Calculated properties

compound  symmetry  system  experiment  method  remark  result
Eu2AlTaO6  Fm-3m  -  -  PBE+U  -  net spin moment 1.40 Bohr magnetons per atom
InGa3Se4  Cm  -  -  PBE+D3(BJ)  -  electron band mass 0.09 mₑ
LuTbCr₄  F4̄3m  -  -  GGA-PBEsol  -  theoretical electronic band gap 0.00 eV
InAlO3  P63/mmc  -  -  HSE06@PBE  -  theoretical electronic band gap 4.00 eV
A15 Ti₃Ir  Pm3̄n  [111] axis strained uniaxially by -2.4%  -  r²SCAN  without LO-TO splitting  maximum zone-center phonon frequency (no LO-TO splitting) 328 cm⁻¹
monoclinic HfO₂  -  [010] axis strained uniaxially by +2.4%  unstrained HfO2 (monoclinic, P21/c): band gap = 5.8 eV  HSE06+D3(BJ)  -  theoretical electronic band gap 5.65 eV
PbZnSSe  P3m1  -  -  PBE0@PBE  doubtful: the step to a band edge, which was taken from another method's bands, may not hold here  theoretical electronic band gap 1.06 eV
antiperovskite Cr₃GaN  Pm3̄m  -  -  r²SCAN  doubtful: it includes the strain energy of another functional's geometry  formation energy per atom -0.11 eV/atom
trigonal IrTe₂  -  -  -  PBE+D3(BJ)  -  formation energy per atom -0.26 eV/atom
SrHfO₃  R3m  -  -  PET-MAD-S 1.6+D3(BJ) (machine-learned potential)  without LO-TO splitting  maximum zone-center phonon frequency (no LO-TO splitting) 600 cm⁻¹
GaAlS₃  Cm  -  -  MACE-MPA-0 (machine-learned potential)  -  average volume per atom 19.6 Å³/atom
Fe₂Pt₃Pd₃  P4mm  biaxial ε_∥ = +2.4%, (001) plane  -  GGA-PBEsol  -  average volume per atom 14.4 Å³/atom
Pb₅C₃Ge₂  P3m1  -  -  PET-MAD-S 1.6 (machine-learned potential)  without LO-TO splitting  maximum zone-center phonon frequency (no LO-TO splitting) 486 cm⁻¹
Cs₂TiF₆  P3̄m1  -  -  PET-MAD-S 1.6 (machine-learned potential)  -  elastic constant C44 14.09 GPa; Poisson's ratio ν_H in the Hill approximation 0.298; polycrystalline P-wave velocity 3.216 km/s; transverse elastic wave velocity in the polycrystal 1.726 km/s; elastic Debye temperature θ_D 218.0 K
Hf₂ZrS₅Se  P3m1  biaxial ε_∥ = +0.75%, (0001) plane  -  r²SCAN+D3(BJ)  -  electron band mass 0.76 mₑ
Fe₆PtPd  P4/mmm  -  -  EAM (force field)  without LO-TO splitting  maximum zone-center phonon frequency (no LO-TO splitting) 254 cm⁻¹
Mo₄S₃Se₅  P3m1  30% unlike-species pairs, P3m1 ordering  -  DFT-LDA  -  average volume per atom 18.6 Å³/atom
Pb₂HfSnO₆  P4/mmm  -  -  HSE06@PBE  -  theoretical electronic band gap 3.62 eV
Si2N2O  Cmc21  -2% uniaxial strain along [100]  -  BLYP+D3  -  electron band mass 0.50 mₑ
Bi2OSBr2  P-4m2  -  -  r²SCAN+D4  -  lowest zone-center optical phonon frequency (negative if imaginary) -96.35 cm⁻¹
In₄P₂AsSb  P4̄m2  biaxial ε_∥ = +0.75%, (001) plane  -  GFN1-xTB (tight binding)  without LO-TO splitting  maximum zone-center phonon frequency (no LO-TO splitting) 328 cm⁻¹
TaNbO₅  Pmn2₁  [010] axis strained uniaxially by -0.5%  -  DFT-LDA  -  average volume per atom 13.5 Å³/atom
Li₄NbCu₃O₈  C2/m  biaxial ε_∥ = +3%, (001) plane  -  MACE-MPA-0 (machine-learned potential)  -  average volume per atom 10.4 Å³/atom
TiN  -  (110) biaxial strain, ε_∥ = +3%, ε_⊥ = 0  -  GGA-PBEsol  -  electronic DOS in a window of about ±0.2 eV centered on the Fermi energy 0.440 states/eV per atom; mean carrier speed at the Fermi energy 6.783 10⁵ m/s; strain energy E_s 34.77 meV per atom; ⟨σ_∥⟩ (tension positive) 18.79 GPa
NbRu  P4/mmm  -  a = 3.106 Å (β' martensite, tetragonal, intermediate-temperature phase)  GGA-PBEsol  -  unit cell dimension a 3.030 Å; unit-cell parameter c 3.366 Å; ρ 10.43 g/cm^3; mean distance to the closest neighbouring atom 2.724 Å
VOBr  -  2D sheet  -  r²SCAN  -  largest local spin magnetic moment μ_spin 1.534 Bohr magnetons
Na₂F₃  R3̄c  -  -  WC  doubtful: it relaxed to a cell whose proportions differ from the given one's by over 8%  electronic DOS in a window of about ±0.2 eV centered on the Fermi energy 1.976 states/eV per atom
Nb₈CN₇  P3̄m1  applied [11̄00]–[0001] shear of +3%  -  GGA-PBE  -  theoretical electronic band gap 0.00 eV
WMoS4  P-6m2  -2.4% biaxial strain in the (0001) plane  -  GFN1-xTB (tight binding)  doubtful: it relaxed to a cell whose proportions differ from the given one's by over 8%  electron band mass 1.12 mₑ
cubic CuTi₂S₄  -  -  volume = 17.89 Å³/atom (293 K, diffraction)  GGA-PBE  -  average volume per atom 18.0 Å³/atom
GaAlO₃  Pm3̄m  keeping the InAlO₃ lattice  -  MACE-MPA-0 (machine-learned potential)  -  polycrystalline P-wave velocity 7.170 km/s; transverse elastic wave velocity in the polycrystal 3.895 km/s; elastic Debye temperature θ_D 592.4 K
NaLiNb₂O₆  R3  -  -  GGA-PBE  -  theoretical lowest direct bandgap 4.041 eV